Within LDA, Y₂CSe [P6₃/mmc, No. 194] is found to have a theoretical band gap of 0.00 eV. Within vdW-DF-cx, TeO₂ (tellurium dioxide) [Fdd2, No. 43] is found to have a mean atomic volume of 15.2 Å^3/atom. When TeO2 (P41212) is measured, the volume is 14.66 Å³/atom (diffraction). Within r²SCAN+D3(BJ), La₆MoO₁₂ [R-3, No. 148] is found to have an average electronic part of the relative permittivity of 4.581, a directionally averaged long-wavelength refractive index of 2.140 and a birefringence (n_e − n_o) of -0.070. cyclohexasulfur (sulfur) (at 2 GPa) was studied in vdW-DF3-opt1 (remark: without LO-TO splitting), where its maximum zone-center phonon frequency (no LO-TO splitting) equals 431 1/cm. Measurements on S (R-3) at ambient pressure find a highest zone-centre phonon of 471 cm⁻¹ (183 K, Raman). MoTeS₄ [P2/m, No. 10] was studied in HSE06, where its highest spin moment of any atom equals 1.886 Bohr magnetons. Within HSE06, Pd (palladium) (under biaxial strain of +1.6% in the (110) plane, other dimensions fixed) is found to have an electronic DOS in a window of about ±0.2 eV centered on the Fermi energy of 1.566 states/eV per atom, an average band velocity magnitude at E_F of 3.615 10⁵ m/s, an energy relative to the unstrained structure of 8.449 meV/atom and an average of the two in-plane principal stresses (tension taken as positive) of 5.388 GPa. α-beryllium oxide was studied in PBEsol, where its mean atomic volume equals 6.8 Å^3/atom. Experimentally, BeO (P63mc) has a volume of 6.90 Å³/atom (diffraction). Within PBEsol, NbW₂C₂N [Amm2, No. 38] is found to have an electronic DOS in a window of about ±0.2 eV centered on the Fermi energy of 0.139 states/eV per atom, a modulus of rigidity (Hill average) of 264.0 GPa, an E_VRH of 642.9 GPa, a direction-averaged Drude plasma frequency of 2.332 eV, a direction-averaged ρλ of 37.94 10⁻¹⁶ Ω m² and a Poisson's ratio (Hill) of 0.218. CsLi₂Cl₂I [P2₁/m, No. 11] was studied in PBEsol, where its θ_D from the mean sound velocity equals 111.0 K. BaTa₂O₆ (barium metatantalate) [P-31m, No. 162] (under biaxial strain of +1.6% in the (0001) plane, other dimensions fixed) was studied in PBEsol, where its energy relative to the unstrained structure equals 7.542 meV/atom and its average of the two in-plane principal stresses (tension taken as positive) equals 5.117 GPa. Sc₃RuCu₂ [P4/mmm, No. 123] was studied in SCAN, where its electronic DOS in a window of about ±0.2 eV centered on the Fermi energy equals 0.603 states/eV per atom. Cs₃F₂Cl [P-3m1, No. 164] was studied in WC, where its mean atomic volume equals 30.1 Å^3/atom. AlBP₂ [Pmn2₁, No. 31] was studied in r2SCAN, where its cell parameter a equals 3.474 Å, its b equals 6.324 Å, its lattice parameter c equals 5.739 Å, its density equals 2.627 g/cc and its mean nearest-neighbour distance equals 2.077 Å. BeZnHg₄Se₄Te₂ [Cm, No. 8] (at 4 GPa) was studied in CHGNet 0.3.0 (machine-learned potential) (remark: without LO-TO splitting), where its maximum zone-center phonon frequency (no LO-TO splitting) equals 408 1/cm. Pb₃CdSnS₅ [R3m, No. 160] (ε_[0001] = -0.5%, uniaxial) was studied in PET-OMat-S (machine-learned potential) (remark: without LO-TO splitting), where its maximum zone-center phonon frequency (no LO-TO splitting) equals 239 1/cm. La2Sn2S3OCl2 [Pm] was studied in PBEsol, where its lowest zone-centre optic mode frequency (negative when imaginary) equals 33.54 1/cm, its average electronic part of the relative permittivity equals 5.432 and its directionally averaged long-wavelength refractive index equals 2.331. Within PBEsol, PtAg [Pm-3m, No. 221] (remark: without LO-TO splitting) is found to have a maximum zone-center phonon frequency (no LO-TO splitting) of 183 1/cm. Within HISS+SOC, Au₃Ga₂ [P-3m1, No. 164] is found to have a theoretical band gap of 0.00 eV. KAlSeTe [I2₁2₁2₁, No. 24] (ε_[010] = +3.6%, uniaxial) was studied in PBEsol, where its energy relative to the unstrained structure equals 4.584 meV/atom and its uniaxial stress (tension positive) equals 1.288 GPa. In₅As₄Sb [R3m, No. 160] (under uniaxial strain of +1.5% in the [11-20] direction, other dimensions fixed) was studied in r²SCAN-L, where its theoretical band gap equals 0.00 eV. Within MACE-MPA-0 (machine-learned potential), Ag₂PbBr₄ [C2/m, No. 12] (remark: without LO-TO splitting) is found to have a maximum zone-center phonon frequency (no LO-TO splitting) of 152 1/cm. Ba₄MgZn₃Ge₄ [I-42m, No. 121] was studied in r2SCAN, where its electronic DOS in a window of about ±0.4 eV centered on the Fermi energy equals 0.151 states/eV per atom, its highest Γ-point phonon frequency of the simulation cell equals 262.4 1/cm and its mixing energy relative to BaMgGe and BaZnGe in the P4/nmm structure equals 8.305 meV/atom. Ta₂WRh [Fm-3m, No. 225] was studied in PET-OMat-S (machine-learned potential), where its longitudinal sound velocity v_l (polycrystalline) equals 4.637 km s⁻¹, its polycrystalline transverse sound velocity equals 2.298 km s⁻¹ and its θ_D from the mean sound velocity equals 300.9 K. Within PBEsol, ceria (cerium dioxide) [Fm-3m, No. 225] (ε_[110] = +0.8%, uniaxial) (remark: without LO-TO splitting) is found to have a maximum zone-center phonon frequency (no LO-TO splitting) of 436 1/cm. In the lab, unstrained CeO2 (fluorite, Fm-3m) shows a highest zone-centre phonon of 465 cm⁻¹. ZnV₂O₆ (zinc metavanadate) [C2, No. 5] was studied in B3LYP (remark: doubtful: a label or description may not fit the structure that was computed), where its theoretical smallest valence-to-conduction band gap at the same k-point equals 4.471 eV. When ZnV2O6 (C2/m) is measured, the smallest direct gap is 2.6 eV (powder, diffuse reflectance). Within PET-OMat-S (machine-learned potential), V₂Ti₂CN [Pm, No. 6] is found to have a modulus of rigidity (Hill average) of 98.82 GPa, an E_VRH of 256.3 GPa, a Poisson's ratio (Hill) of 0.297, a longitudinal sound velocity v_l (polycrystalline) of 8.052 km s⁻¹, a polycrystalline transverse sound velocity of 4.329 km s⁻¹ and a θ_D from the mean sound velocity of 633.2 K. Fe₈Co₃Ni [C2/m, No. 12] was studied in PBEsol, where its E_f equals 0.01 eV/atom. MgK₂ZnH₆ [Fm-3m, No. 225] was studied in PBEsol+D3(BJ), where its highest Γ-point phonon frequency of the simulation cell equals 1454 1/cm. PdAl₂ [Fm-3m, No. 225] (+3.6% (001) biaxial strain) was studied in r2SCAN (remark: without LO-TO splitting), where its maximum zone-center phonon frequency (no LO-TO splitting) equals 316 1/cm. InAl₃As₂Sb₂ [R3m, No. 160] (at 6 GPa) was studied in HSE06 (remark: without LO-TO splitting), where its maximum zone-center phonon frequency (no LO-TO splitting) equals 404 1/cm. Cd₂ScIn₃O₈ [R-3m, No. 166] was studied in PBEsol, where its average electronic part of the relative permittivity equals 4.836, its directionally averaged long-wavelength refractive index equals 2.199 and its birefringence (n_e − n_o) equals 0.009. TaW2Ga [P4/mmm] was studied in PET-OMAD-S (machine-learned potential), where its E_f equals 0.08 eV/atom.